Simulation summary

rhombohedral ordered AlAs0.5Sb0.5 [R3m], ε_biax = +0.8% in the (10-10) plane | PBE | mean atomic volume 27 A^3/atom
trigonal N3Ti2Zr [P-3m1], uniaxial [0001] strain of -1.5% | PBE | mean atomic volume 10 A^3/atom
PtTe2 [P-3m1] | rev-vdW-DF2 | mean atomic volume 25 A^3/atom; vs observed: volume = 24.43 Å³/atom (diffraction)
anatase-type O2Sn [I41/amd], uniaxial [110] strain of -3% | PBE | mean atomic volume 15 A^3/atom; vs observed: unstrained O2Sn (P42/mnm): volume = 11.91 Å³/atom (diffraction)
trigonal Au3In4Sn2 [P3m1] | PBEsol | mean atomic volume 24 A^3/atom
tetragonal ordered Zr0.5Ti0.5S2 [P4/nbm] | PBE | mean atomic volume 20 A^3/atom
tetragonal NbRu3Ti2 [P4/mmm] | MACE-MPA-0 (machine-learned potential) | mean atomic volume 15 A^3/atom
orthorhombic ordered W0.25Mo0.75Te2 [Imm2], uniaxial [100] strain of -1% | rev-vdW-DF2 | mean atomic volume 25 A^3/atom
rock-salt GeSe [Fm-3m] | PBE | mean atomic volume 23 A^3/atom; vs observed: GeSe (Pnma): volume = 22.91 Å³/atom (diffraction)
orthorhombic ordered SnS0.5Se0.5 [Pmmn] | PBE | mean atomic volume 26 A^3/atom
Ir3Co7 [P3m1], at 2.5 GPa | PBEsol (remark: doubtful: the run may have ended in a false, metastable or unconverged electronic or spin state) | mean atomic volume 12 A^3/atom
hexagonal Si2V, uniaxial [11-20] strain of -2.4% | SevenNet-0 (machine-learned potential) | mean atomic volume 13 A^3/atom; vs observed: unstrained Si2V (P6422): volume = 12.82 Å³/atom (diffraction)
Sb [Pm-3m] | PBE | mean atomic volume 30 A^3/atom; vs observed: volume = 31.55 Å³/atom (diffraction)
sidorenkite (CMnNa3O7P), uniaxial [001] strain of -2% | MACE-MPA-0 (machine-learned potential) | mean atomic volume 13 A^3/atom; vs observed: unstrained CMnNa3O7P (P21/m): volume = 12.01 Å³/atom (300 K, diffraction)
monoclinic GeNiPdSi [Pm], 6 GPa | WC | mean atomic volume 14 A^3/atom
monoclinic CO6Si2 [C2] | PBE | mean atomic volume 11 A^3/atom
trigonal CSi [P3m1] | PBE | mean atomic volume 11 A^3/atom; vs observed: CSi (R3m): volume = 10.33 Å³/atom (diffraction)
tetragonal HfO6Pb2Sn [P4mm], ε_biax = +1% in the (001) plane | PBEsol | mean atomic volume 14 A^3/atom
rhombohedral ordered AlAs0.5P0.5 [R3m], ε_biax = +1% in the (11-20) plane | PBEsol | mean atomic volume 22 A^3/atom
rhombohedral GaSbSe2Te [R3m] | PBEsol+D3 | mean atomic volume 25 A^3/atom
monoclinic ClFK2O4S2 [Pm], uniaxial [100] strain of -1% | SevenNet-l3i5 (machine-learned potential) | mean atomic volume 22 A^3/atom
tetragonal B2La3N3Ni2 [I4/mmm] | MACE-MPA-0 (machine-learned potential) | mean atomic volume 14 A^3/atom; vs observed: volume = 14.38 Å³/atom (diffraction)
trigonal N6Nb4TaZr [P3m1], 5 GPa | PET-OMAD-S (machine-learned potential) | mean atomic volume 11 A^3/atom
2H-CuInO2 | SevenNet-0 (machine-learned potential) | mean atomic volume 14 A^3/atom; vs observed: CuInO2 (R-3m): volume = 13.60 Å³/atom (diffraction)